DFT results

We ran PBEsol on anti-CdCl2-type Cs2O (3 GPa) and found that its length of lattice vector a is 3.962 angstrom, its c-axis lattice parameter is 18.53 angstrom, its ρ is 5.571 g cm⁻³, its average nearest-neighbor distance is 2.749 angstrom, its shortest bond length from Cs to its first coordination sphere is 2.749 angstrom and its distance from Cs to its farthest first-shell neighbor is 2.749 angstrom. Measurements on Cs2O (anti-CdCl2 type, R-3m) at ambient pressure find a = 4.256, c = 18.99 Å (single crystal, single-crystal X-ray diffraction). Measurements on Cs2O (hexagonal, R-3m) at ambient pressure find a density of 4.65 g/cm³ (298 K).
When cubic CsK2Sb (6 GPa) is calculated with PBEsol, the length of lattice vector a is 7.886 angstrom, the ρ is 4.509 g cm⁻³, the average nearest-neighbor distance is 3.415 angstrom, the shortest bond length from K to its first coordination sphere is 3.415 angstrom, the distance from K to its farthest first-shell neighbor is 3.415 angstrom and the relative change in volume ΔV/V_0 is -21.65 %. As measured, CsK2Sb (DO3 type, cubic, Fm-3m) at ambient pressure has a = 8.61 Å.
We ran PBEsol on fluorite-type NbH2 [Fm-3m] and found that its length of lattice vector a is 4.515 angstrom, its ρ is 6.852 g cm⁻³ and its average nearest-neighbor distance is 1.955 angstrom. Experimentally, it has a = 4.55 Å (CaF2 type).
When antifluorite K2O is calculated with PBEsol, the length of lattice vector a is 6.347 angstrom, the ρ is 2.447 g cm⁻³, the average nearest-neighbor distance is 2.748 angstrom and the mean K–neighbor distance (4 nearest neighbors) is 2.748 angstrom. Experimentally, K2O (Fm-3m) has a = 6.44 Å (fluorite, X-ray diffraction) and a density of 2.32 g/cm³ (CaF2 type).
When AlB2-type ZrB2 [P6/mmm] is calculated with PBEsol, the length of lattice vector a is 3.154 angstrom, the c-axis lattice parameter is 3.508 angstrom, the ρ is 6.198 g cm⁻³, the average nearest-neighbor distance is 2.057 angstrom and the mean Zr–neighbor distance (12 nearest neighbors) is 2.529 angstrom. Measurements on it find a = 3.17 Å (AlB2 type) and a density of 6.17 g/cm³ (ceramic, hot-pressed).
When antifluorite Li2Se [Fm-3m] (+2% uniaxial strain along [111]) is calculated with PBEsol, the length of lattice vector a is 5.980 angstrom, the ρ is 2.885 g cm⁻³, the average nearest-neighbor distance is 2.579 angstrom, the shortest bond length from Se to its first coordination sphere is 2.579 angstrom, the distance from Se to its farthest first-shell neighbor is 2.619 angstrom and the mean transverse normal strain is -0.346 %. Experimentally, unstrained Li2Se (antifluorite, Fm-3m) has a = 6.017 Å. Experimentally, unstrained Li2Se (fluorite, Fm-3m) has a density of 2.83 g/cm³ (X-ray).
We ran PBEsol on Ti1 W2 [P-3m1] and found that its length of lattice vector a is 4.437 angstrom, its c-axis lattice parameter is 2.743 angstrom, its ρ is 14.75 g cm⁻³ and its average nearest-neighbor distance is 2.708 angstrom.
We ran PBEsol on nickeline (NiAs) [P63/mmc] (at 2 GPa) and found that its length of lattice vector a is 3.586 angstrom, its c-axis lattice parameter is 4.926 angstrom, its ρ is 8.090 g cm⁻³, its average nearest-neighbor distance is 2.409 angstrom, its shortest bond length from As to its first coordination sphere is 2.409 angstrom and its distance from As to its farthest first-shell neighbor is 2.409 angstrom. Measurements on NiAs (niccolite, P63/mmc) at ambient pressure find a = 3.618, c = 5.034 Å (298 K, X-ray diffraction). Measurements on NiAs (nickeline, P63/mmc) at ambient pressure find a density of 7.8 g/cm³ (printed as specific gravity).
When Al4 Cu1 [I4/m] is calculated with PBEsol, the length of lattice vector a is 6.181 angstrom, the c-axis lattice parameter is 3.937 angstrom, the ρ is 3.786 g cm⁻³ and the average nearest-neighbor distance is 2.726 angstrom.
We ran PBEsol on zincblende InSb [F-43m] and found that its length of lattice vector a is 6.522 angstrom, its ρ is 5.665 g cm⁻³, its average nearest-neighbor distance is 2.824 angstrom and its mean In–neighbor distance (4 nearest neighbors) is 2.824 angstrom. When it is measured, a = 6.479 Å (cubic) and the density is 5.77 g/cm³ (300 K).
When layered LiCoO2 ((0001) biaxial strain, ε = +0.75%) is calculated with PBEsol, the length of lattice vector a is 2.836 angstrom, the c-axis lattice parameter is 13.73 angstrom, the ρ is 5.098 g cm⁻³, the average nearest-neighbor distance is 1.958 angstrom, the shortest bond length from Co to its first coordination sphere is 1.913 angstrom and the distance from Co to its farthest first-shell neighbor is 1.913 angstrom. In experiments on unstrained LiCoO2 (R-3m), a = 2.816, c = 14.016 Å (powder, cathode from discharged cell, before storage, X-ray diffraction) and the density is 5.1 g/cm³.
We ran PBEsol on delafossite CuAlO2 [R-3m] ((0001) biaxial strain, ε = -0.5%) and found that its length of lattice vector a is 2.836 angstrom, its c-axis lattice parameter is 16.95 angstrom, its ρ is 5.168 g cm⁻³, its average nearest-neighbor distance is 1.867 angstrom, its shortest bond length from Cu to its first coordination sphere is 1.855 angstrom and its distance from Cu to its farthest first-shell neighbor is 1.855 angstrom. Experimentally, unstrained CuAlO2 (delafossite, R-3m) has a = 2.858, c = 16.958 Å. Experimentally, unstrained CuAlO2 (rhombohedral, R-3m) has a density of 5.104 g/cm³ (X-ray).
We ran PBEsol on hexagonal HfB2 and found that its length of lattice vector a is 3.128 angstrom, its c-axis lattice parameter is 3.446 angstrom, its ρ is 11.38 g cm⁻³, its average nearest-neighbor distance is 2.036 angstrom and its mean Hf–neighbor distance (12 nearest neighbors) is 2.496 angstrom. Experiment gives HfB2 (P6/mmm) a = 3.133, c = 3.463 Å (polycrystal, 91.4% dense, X-ray diffraction) and a density of 11.01 g/cm³.
We ran PBEsol on NiCu2 [Immm] and found that its length of lattice vector a is 2.491 angstrom, its unit-cell parameter b is 3.529 angstrom, its c-axis lattice parameter is 7.481 angstrom, its ρ is 9.385 g cm⁻³ and its average nearest-neighbor distance is 2.481 angstrom.
When Al1 Ba1 H1 Si1 [P3m1] (uniaxially strained by -1.6% along [0001]) is calculated with PBEsol, the length of lattice vector a is 4.312 angstrom, the c-axis lattice parameter is 5.000 angstrom, the ρ is 3.989 g cm⁻³, the average nearest-neighbor distance is 2.140 angstrom, the shortest bond length from Si to its first coordination sphere is 2.516 angstrom and the distance from Si to its farthest first-shell neighbor is 2.516 angstrom. Experimentally, unstrained Al1 Ba1 H1 Si1 (P3m1) has a = 4.309 Å (powder).
We ran PBEsol on cubic BaCl2 [Fm-3m] and found that its length of lattice vector a is 7.223 angstrom, its ρ is 3.670 g cm⁻³, its average nearest-neighbor distance is 3.128 angstrom and its mean Cl–neighbor distance (4 nearest neighbors) is 3.128 angstrom. In experiments on it, a = 7.34 Å (fluorite). In experiments on BaCl2 (Pnma), the density is 3.9 g/cm³ (298 K).